DFT results

Hf1 Nb1 S4 (P-4m2) | PBEsol | mean atomic volume 18.7 Å³ per atom
CsCrW2O8 (Pccm) | PBE+U | mean atomic volume 15.8 Å³ per atom
R8 Ge (R-3) | GFN1-xTB (tight binding) | mean atomic volume 22.4 Å³ per atom; vs experiment: Ge (Fd-3m): volume = 22.63 Å³/atom (diffraction)
Hf1 N1 (P63/mmc), -3% biaxial strain in the (0001) plane | PBE | mean atomic volume 11.2 Å³ per atom; vs experiment: unstrained Hf1 N1 (Fm-3m): volume = 11.53 Å³/atom (diffraction)